Simulation summary

crystal & symmetry & system & method & computed smallest direct gap [eV] & measured \\
\hline
ZrTiSnSe6 & - & 2D sheet, +2.4% biaxial strain in its plane & LAK & 1.070 & - \\
hexagonal ordered Sc0.75Ga0.25N & P-6m2, hexagonal & - & PBEsol & 1.347 & - \\
CsCl-type CsI & Pm-3m, cubic & - & r²SCAN & 4.585 & band gap 6.2 eV \\
monoclinic ordered Ge0.5Si0.5O2 & C2, monoclinic & +1.5% biaxial strain in the (001) plane & LDA & 3.760 & - \\
FeSi-type OsSi & P213, cubic & -2% biaxial strain in the (111) plane & GW (G0W0@PBE) & 0.791 & unstrained OsSi (cubic FeSi type, P213): band gap 0.34 eV (300 K) \\
monoclinic MgGeN2 & P21/c, monoclinic & -2% biaxial strain in the (010) plane & HSE06 & 3.820 & MgGeN2 (Pna21): band gap 4.28 eV (film, optical transmittance) \\
orthorhombic HfZrTi2O8 & Pmmm, orthorhombic & -2% biaxial strain in the (001) plane & HSEsol & 3.411 & - \\
SnSiC2 & P63mc & - & LDA & 2.329 & - \\